In experiments on GeSe (Pnma), the volume is 22.91 Å³/atom (diffraction).
Q: What does rVV10 give for GeSe (space group R-3m, no. 166)?
A: The cell volume per atom is 25.3 Å³ per atom.

Task: estimate the GW (G0W0 from r2SCAN) result for Cd3SbBr3 (space group Pm).
Answer: computed bandgap energy 1.69 eV

Task: estimate the r2SCAN meta-GGA result for NiRh$_2$ScB (space group P4/mmm, no. 123).
Answer: heat of formation -0.75 eV/atom

In experiments on unstrained ZnS (F-43m), the thermal conductivity is 27 W/(m K) (m-ZnS grade). In experiments on unstrained ZnS (phase not stated), the thermal conductivity is 27 W/(m K) (polycrystal, CVD, multispectral grade). In experiments on unstrained ZnS (wurtzite, P63mc), the thermal conductivity is 27 W/(m K) (in the basal plane).
Task: estimate the PET-MAD-S 1.6 (machine-learned potential) result for 15R-ZnS (+4.5% biaxial strain in the (0001) plane) (remark: doubtful: a label or description may not fit the structure that was computed).
Answer: lattice thermal conductivity at 300 K, averaged over x, y and z 16.14 W m⁻¹ K⁻¹, lattice thermal conductivity perpendicular to the c axis at 300 K 17.00 W m⁻¹ K⁻¹, c-axis phonon thermal conductivity κ$_{ph}$ at T = 300 K 14.42 W m⁻¹ K⁻¹ and average κ$_L$ at 300 K (isotopically pure) 16.80 W m⁻¹ K⁻¹

Q: What does r2SCAN meta-GGA give for Mo3Rh2Cu3 (space group P-4m2)?
A: The cell volume per atom is 13.7 Å³ per atom.

Q: What does DFT (PBEsol) give for zinc blende SiGe (space group F-43m, no. 216) (+1.2% biaxial strain in the (110) plane)?
A: The lowest optical phonon frequency at Γ (imaginary shown as negative) is 395.0 cm^-1, the lattice thermal conductivity at 300 K, averaged over x, y and z is 105.4 W m⁻¹ K⁻¹ and the average κ$_L$ at 300 K (isotopically pure) is 147.1 W m⁻¹ K⁻¹.

Task: estimate the evGW0@r2SCAN result for Ba3Sr3B2P2O6 (space group P-6m2).
Answer: computed bandgap energy 3.29 eV

Q: What does HSE06 hybrid DFT give for InSc$_3$N$_4$ (space group I4/mmm, no. 139) (at 3 GPa)?
A: The computed minimum direct band gap is 1.790 eV.

Task: estimate the DFT (PBEsol) result for InAl5N4P2 (space group R3).
Answer: electron effective mass m* 0.25 m₀

Task: estimate the HSE06 hybrid DFT result for AgCu$_4$Y (space group F-43m, no. 216).
Answer: density of electronic states g(E) within roughly 0.2 eV on either side of the Fermi level 0.478 states/eV per atom

Task: estimate the r2SCAN+SOC result for Y2ScIn3Se6 (space group C2/m).
Answer: cell volume per atom 27.5 Å³ per atom

Task: estimate the DFT-LDA result for SnSi3O8 (space group Pmmm).
Answer: harmonic average of the effective mass of holes over crystal directions 1.333 m₀, G$_H$ 160.9 GPa, modulus of elasticity (Hill average) 405.1 GPa, Voigt-Reuss-Hill Poisson ratio ν$_{VRH}$ 0.259 and longitudinal sound velocity v$_l$ (polycrystalline) 9.738 km s⁻¹

Q: What does r2SCAN+D3(BJ) give for TaZr2S6 (space group P-3m1) (on the lattice of TaZr2Se6)?
A: The lowest optical phonon frequency at Γ (imaginary shown as negative) is 13.14 cm^-1.

Task: estimate the r2SCAN meta-GGA result for SnNbBa$_2$O$_6$ (space group Fm-3m, no. 225).
Answer: cell volume per atom 14.9 Å³ per atom

Task: estimate the MACE-MPA-0 (machine-learned potential) result for Al$_2$Cd$_4$PNO$_4$ (space group Cm, no. 8).
Answer: cell volume per atom 15.7 Å³ per atom

Task: estimate the r2SCAN meta-GGA result for Sc2SnSe4 (space group C2/m).
Answer: electron effective mass m* 0.39 m₀